PET-OMat-S (machine-learned potential) gives K3NbSe4 (I-43m) a lowest optical phonon at the zone centre (negative if imaginary) of 51.01 cm⁻¹.

LDA predicts that Sn2Cd2SeTe3 (Pm) has an electron effective mass of 0.10 m_e.

r²SCAN+D3(BJ)-ATM predicts that epsilon-Au3In (-3% [001] uniaxial strain) has a volume of 18.2 Å³/atom. Measurements on unstrained Au3In (Pmmn) find a volume of 17.98 Å³/atom (diffraction).

PET-MAD-S 1.6 (machine-learned potential) gives chalcostibite copper antimony disulfide (under uniaxial strain of +3% in the [100] direction, other dimensions fixed) an energy relative to the unstrained cell of 5.593 meV/atom and a uniaxial stress, positive in tension of 2.792 GPa.

LDA gives NaIBr2 (P6_3/mmc) a hole mass (harmonic mean over directions) of 1.181 m_e, an elastic constant C11 of 16.73 GPa, an elastic constant C12 of 12.35 GPa, an elastic constant C13 of 19.59 GPa and an elastic constant C33 of 73.38 GPa.

DSH gives SiTeH2 (Cm) a theoretical band gap of 2.47 eV.

GGA-PBEsol predicts that SrAlGaB2O7 (R3) (biaxial ε∥ = +1.5%, (0001) plane) has an energy relative to the unstrained cell of 3.497 meV/atom and a mean in-plane stress, positive in tension of 2.621 GPa.

PET-MAD-S 1.6+D3(BJ) (machine-learned potential) gives gallium vanadate (Cmcm) a bulk modulus of 111 GPa.

GGA-PBEsol predicts that Mn2NiGe (P4/mmm) has a density of states within about 0.4 eV of the Fermi level of 0.874 states/eV per atom, a spin polarisation near the Fermi level of -0.43 % and a largest spin moment on one atom of 2.278 μB.

TPSSh gives KAgHfF6 (P312) a theoretical smallest direct gap of 4.696 eV.

HSE predicts that GaSiCN (P3m1) has a theoretical band gap of 4.14 eV.

MACE-MPA-0 (machine-learned potential) gives GeSi10C (P3m1) (biaxial ε∥ = -0.75%, (11-20) plane) a volume of 18.9 Å³/atom.